crystal	space group	case	functional	remark	volume per atom [Å³/atom]	experiment
ZrRuP	Pnma	-0.5% uniaxial strain along [001]	DFT-r2SCAN	-	15	-
MnSe	P63mc	-	PET-OMat-S (machine-learned potential)	not the ground state	26	volume 24.70 Å³/atom (diffraction)